Simulation summary

## ordered Na₀.₅Li₀.₅AuF₄ (space group C2/m), +2.4% equibiaxial strain in (001)
GW (G0W0 from r2SCAN) results
calculated band gap: 6.72 eV

## ordered AgBS₀.₅TeSe₀.₅ (space group C2)
revTPSS results
hole mass (harmonic mean over directions): 0.414 m_e

## BiNa₂O₆Ta (space group R3), -0.8% equibiaxial strain in (101̄0)
hybrid DFT (HSE06) results
calculated smallest direct gap: 3.111 eV

## ZrIrCoAl (space group F-43m)
DFT-PBEsol results
net magnetic moment: 0.25 μB/atom

## Ni₂ScTi (space group P4/mmm)
r2SCAN+rVV10 results
density of states within about 0.2 eV of the Fermi level: 0.856 states/eV per atom
mean Fermi velocity: 3.616 10⁵ m/s

## AuClCs₃I₂K (space group Pm)
hybrid DFT (HSE06) results
calculated band gap: 3.93 eV

## CaO₃Sr₂ (space group P3̄m1)
DFT-PBEsol results
remark: without LO-TO splitting
highest zone-center phonon frequency: 467 cm-1

## F₆PtRb (space group R3̄m)
DFT (r2SCAN) results
remark: doubtful: the cell's symmetry or starting geometry may have kept it from a lower structure
density: 5.070 g/cm³
lattice constant a: 7.704 Å
lattice constant c: 7.541 Å
mean distance from the Rb site to its 12 nearest neighbours: 2.990 Å

## BeMn3Se4 (space group R3m)
hybrid DFT (HSE06) results
remark: not the ground state
volume: 24.0 Å³/atom

## Zr5Ru3 (space group P4/mmm)
DFT (r2SCAN) results
formation energy: -0.53 eV/atom

## RbLiSnCl6 (space group P312), +0.8% biaxial strain in the (0001) plane
hybrid DFT (HSE06) results
remark: without LO-TO splitting
highest zone-center phonon frequency: 316 cm-1

## β-GaSe, +2% equibiaxial strain in (101̄0)
PET-OMat-S+D3(BJ) (machine-learned potential) results
volume: 25.4 Å³/atom
experiment: unstrained GaSe (P63/mmc): volume 24.24 Å³/atom (diffraction)

## hexagonal ILiO₃
WC results
calculated smallest direct gap: 3.795 eV

## AgAuY₂ (space group Fm3̄m)
optPBE-vdW results
formation energy: -0.65 eV/atom

## ordered LiSn₀.₅Ge₀.₅As (space group P1)
MACE-MPA-0 (machine-learned potential) results
volume: 20.8 Å³/atom

## Co₂GaGe (space group Fm3̄m), +4.5% (001) biaxial strain, out-of-plane dimension fixed
DFT (r2SCAN) results
mean distance to the nearest neighbour: 2.558 Å
shortest distance from Co to its first shell of neighbours: 2.558 Å
longest distance from Co to its first shell of neighbours: 2.558 Å

## Ba₂CrO₆Sb (space group C2/m), in the unit cell of Sr₂CrSbO₆
DFT (r2SCAN) results
net magnetic moment: 0.30 μB/atom

## RbSiH3 (space group P21/m)
DFT (LDA) results
calculated band gap: 1.74 eV

## Ga4SiGe3Te4 (space group Cm)
rVV10 results
formation energy: -0.21 eV/atom

## LaN (space group P6₃/mmc), in the unit cell of YN
SCAN results
density of states within about 0.2 eV of the Fermi level: 0.202 states/eV per atom
mean Fermi velocity: 3.617 10⁵ m/s

## CaS₂Sn (space group P4/mmm), -3% equibiaxial strain in (001)
r2SCAN+rVV10 results
volume: 22.3 Å³/atom

## CoMnNiZn (space group F4̄3m)
DFT (r2SCAN) results
remark: without LO-TO splitting
highest zone-center phonon frequency: 273 cm-1

## KLiMgTe₂ (space group I4̄m2)
DFT-PBEsol results
calculated smallest direct gap: 2.309 eV

## GaMgRu (space group Cmcm)
DFT-PBEsol results
longitudinal speed of sound in a polycrystal: 4.667 km/s
transverse speed of sound in a polycrystal: 2.831 km/s
elastic Debye temperature: 373.7 K

## Sb₃SiTi₂ (space group P4̄m2)
DFT (r2SCAN) results
density of states within about 0.2 eV of the Fermi level: 0.355 states/eV per atom
Drude plasma energy (mean over directions): 2.909 eV
Drude plasma energy (in the basal plane): 3.410 eV
Drude plasma energy (along c): 1.458 eV
resistivity times mean free path, ρλ (mean over directions): 25.99 10⁻¹⁶ Ω m²
resistivity times mean free path, ρλ (in the basal plane): 18.95 10⁻¹⁶ Ω m²

## AsCuLi₂S₄ (space group I4̄2m)
DFT-PBEsol results
remark: doubtful
mean electronic relative permittivity: 8.166
long-wavelength refractive index (mean over directions): 2.858

## AgAu₄Ti (space group C2/m)
DFT-PBEsol results
shear modulus (Hill average): 41.56 GPa
Young's modulus (Hill average): 114.8 GPa
Poisson's ratio (Hill average): 0.381
longitudinal speed of sound in a polycrystal: 3.721 km/s
transverse speed of sound in a polycrystal: 1.630 km/s
elastic Debye temperature: 214.4 K

## CoIrMoW (space group Pmmm), +1.2% equibiaxial strain in (001)
PET-OMat-S (machine-learned potential) results
energy relative to the unstrained cell: 5.200 meV/atom
mean in-plane stress, positive in tension: 4.791 GPa

## AgMgY₂ (space group Fm3̄m)
PET-OMat-S (machine-learned potential) results
longitudinal speed of sound in a polycrystal: 3.994 km/s
transverse speed of sound in a polycrystal: 2.108 km/s
elastic Debye temperature: 237.8 K

## LiBaOH (space group P4/nmm)
DFT (LDA) results
static dielectric constant: 19.6

## NbPtRhRu (space group Pmmm)
DFT-PBEsol results
bulk modulus: 294 GPa

## ordered In₀.₅Al₁.₅NAs (space group P3m1), -1% equibiaxial strain in (112̄0)
AM05 results
calculated band gap: 0.00 eV